Computed values

crystal, symmetry, system, theory, remark, result, experiment
Pt₄Pb, I4/m, -, HSE06, -, density of states within about 0.2 eV of the Fermi energy 0.497 states/eV per atom; C11 234.8 GPa; C12 203.8 GPa; C13 191.7 GPa; C33 220.2 GPa; C44 5.46 GPa, -
BaInAl, I4/mmm, -, GGA-PBEsol, -, formation enthalpy -0.3 eV per atom, -
Sc2SnSiO7, Cm, -, r²SCAN, -, mass density 4.091 g/cc; nearest-neighbor distance averaged over all atoms 1.816 angstrom; unit-cell parameter a 6.482 angstrom; lattice constant b 8.741 angstrom; cell parameter along the c axis 5.106 angstrom; lattice angle β of the conventional cell 101.9 deg, -
CuZn2GaTe4, I-42m, -, optB88-vdW, -, V/N 29 A^3/atom, -
MoRh₂, Immm, -, r²SCAN, -, V/N 14 A^3/atom, -
BaNi₂P₂, I4/mmm, -, CHGNet 0.3.0 (machine-learned potential), -, V/N 19 A^3/atom, -
rock-salt MgSe, Fm-3m, "-3% biaxial strain in the (001) plane, other dimensions held", G0W0+BSE, -, refractive index at 589 nm including excitonic effects 2.725, "unstrained MgSe (rock salt, Fm-3m): refractive index = 2.44 (at 589 nm)"
K₂PbSe₂O₈, R3̄m, under biaxial strain of -2.4% in the (112̄0) plane, HSE06+BSE, -, binding energy of the lowest Q = 0 exciton 1.503 eV; photon energy of the first optically allowed exciton resonance 4.859 eV; refractive index at 589 nm including excitonic effects 1.947, -
Si₂STe₃, Cm, -, r2SCAN+rVV10, -, formation enthalpy -0.2 eV per atom, -
BaO3, Aea2, -, r²SCAN, -, formation enthalpy -1.5 eV per atom, -
LaLuP₂, R3̄m, -, PET-OMAD-S (machine-learned potential), -, bulk modulus K 74 GPa, -
HfW₂Si₆, C222, -, GGA-PBEsol, -, formation enthalpy -0.5 eV per atom, -
BaPb₂N₂, P3̄m1, -, HSE06, -, mass density 8.548 g/cc; nearest-neighbor distance averaged over all atoms 2.502 angstrom; unit-cell parameter a 3.640 angstrom; cell parameter along the c axis 9.817 angstrom; mean distance between the lead site and the 4 closest atoms 2.736 angstrom, -
WPd₂Ag, P4/mmm, under biaxial strain of +1.5% in the (001) plane, EAM (force field), -, V/N 17 A^3/atom, -
MnRh2Ga, Fm-3m, +1.5% uniaxial strain along [001], HSEsol, -, computed E_gap 0.0 eV, -
Hf₂IrAl₃, R3̄m, -, M06-SX, -, computed E_gap 0.0 eV, -
NbMoCN, R3m, -, GGA-PBEsol, without LO-TO splitting, highest phonon wavenumber at q = 0 (without LO–TO splitting) 713 cm⁻¹, -
Rb₃KN₄F₂, Cm, -, GGA-PBEsol, -, bulk modulus K 24 GPa, -
anatase TiO₂, I4₁/amd, -, PET-MAD-S 1.6 (machine-learned potential), -, "direction-averaged lattice contribution to the thermal conductivity at 300 K 7.952 W/(m K); lattice thermal conductivity perpendicular to the c axis at 300 K 9.634 W/(m K); κph ∥ c at 300 K 4.587 W/(m K); mean phonon thermal conductivity κph at 300 K, excluding phonon-isotope scattering 7.971 W/(m K)", "TiO2 (I41/amd): thermal conductivity = 13.9 W/(m K) (film, 345 nm, in the basal plane, 295 K, beam-offset time-domain thermoreflectance), thermal conductivity = 4.3 W/(m K) (film, 345 nm, along c, 295 K, time-domain thermoreflectance); TiO2 (anatase, I41/amd): thermal conductivity = 5.7 W/(m K) (300 nm polycrystalline sputtered film, through-thickness, electrical conductivity below 3 S/m, pulsed light heating thermoreflectance)"
Cd₃Hg₂SeTe₄, R3m, "-2.4% (101̄0) biaxial strain, out-of-plane dimension fixed", r²SCAN, -, strain energy per atom 12.25 meV per atom; average in-plane stress (σxx + σyy)/2 (tensile > 0) -2.523 GPa, -
MgAl₂O₄ spinel, Fd3̄m, -4.5% uniaxial strain parallel to [111], GGA-PBEsol, -, "minimum optical phonon frequency ω_min at the Γ point (imaginary modes negative) 245.3 cm⁻¹; direction-averaged lattice contribution to the thermal conductivity at 300 K 37.51 W/(m K); lattice thermal conductivity perpendicular to the c axis at 300 K 36.29 W/(m K); κph ∥ c at 300 K 39.96 W/(m K); mean phonon thermal conductivity κph at 300 K, excluding phonon-isotope scattering 37.96 W/(m K)", "unstrained MgAl2O4 (spinel, Fd-3m): thermal conductivity = 14.6 W/(m K) (300 K), thermal conductivity = 15.1 W/(m K) (ceramic), thermal conductivity = 0.15 W/(cm K) (single crystal, 298 K)"
MgZn2As2, P-3m1, -, PET-OMat-S (machine-learned potential), -, V/N 20 A^3/atom, -
SnTiGe₂Te₂, P4mm, -, GGA-PBEsol, -, formation enthalpy -0.3 eV per atom, -
ScCuSe₂, P4̄2₁m, -, GGA-PBEsol, doubtful, ε∞ (isotropic average) 13.05; long-wavelength index of refraction (isotropic average) 3.612, -
AlBN₂, R3m, "uniaxial [0001] strain of +1.6%, laterally clamped", HSE06, -, computed lowest direct bandgap 5.356 eV, -
Hf₂Si, I4/mcm, under biaxial strain of +2.4% in the (001) plane, PET-OMAD-S (machine-learned potential), without LO-TO splitting, highest phonon wavenumber at q = 0 (without LO–TO splitting) 344 cm⁻¹, -
Ni₃As₂O₈, P1̄, -, GGA-PBEsol, -, V/N 12 A^3/atom, Ni3As2O8 (Cmce): volume = 10.51 Å³/atom (diffraction)
Rh₂CuPb, Fm3̄m, -, HSEsol+SOC, -, density of states within about 0.2 eV of the Fermi energy 0.291 states/eV per atom; Fermi velocity averaged over the Fermi surface 6.690 10⁵ m/s, -
SnMgSe₂, P6₃mc, +1.6% uniaxial strain parallel to [11̄00], r2SCAN+rVV10, -, computed E_gap 1.1 eV, -
KSrSb, P4/nmm, -, HSE06, -, V/N 44 A^3/atom, -
K₃AuSeS, R3c, -, r2SCAN+D3(BJ), without LO-TO splitting, highest phonon wavenumber at q = 0 (without LO–TO splitting) 343 cm⁻¹, -
HgZn4S3Te2, Imm2, -, Stillinger-Weber (force field), -, minimum optical phonon frequency ω_min at the Γ point (imaginary modes negative) 41.73 cm⁻¹, -